MACE-MPA-0 (machine-learned potential) predicts that FeB-type HfSi (space group No. 62) (under biaxial strain of +0.5% in the (100) plane) has a lowest optical-branch frequency at the BZ center (negative for an imaginary mode) of 88.59 cm⁻¹.
r2SCAN meta-GGA predicts that GaAl3P2Sb2 (space group P-4m2) has an average volume per atom of 24.5 A^3/atom.
HISS gives trigonal SrAu2AgAl2 intermetallic (space group No. 164) an electronic density of states near the Fermi level (within about 0.2 eV) of 0.261 states/eV per atom.
r2SCAN meta-GGA predicts that rhombohedral Sr2Al3Sn intermetallic (space group No. 166) has an ab-plane electron-phonon resistivity at 300 K of 26.15 μΩ·cm, a c-axis electron-phonon resistivity at 300 K of 25.00 μΩ·cm, a λe-ph of 0.515 and an electronic mean free path at T = 300 K of 7.366 nm.
BLYP predicts that monoclinic CdBa2C3N6 (space group No. 12) has an average electron effective mass of 0.92 m₀.
rMS-RPBEl predicts that rhombohedral La2O3 (lanthanum oxide) (space group No. 167) has an average volume per atom of 17.8 A^3/atom. When La2O3 (Ia-3) is measured, the volume is 18.62 Å³/atom (diffraction).
r²SCAN0 gives trigonal GaIn5As3Sb3 (space group No. 156) a calculated direct gap Eg,dir of 0.590 eV.
SG4 predicts that Mg2HgZn5S8 (space group P3m1) has an average electron effective mass of 0.19 m₀.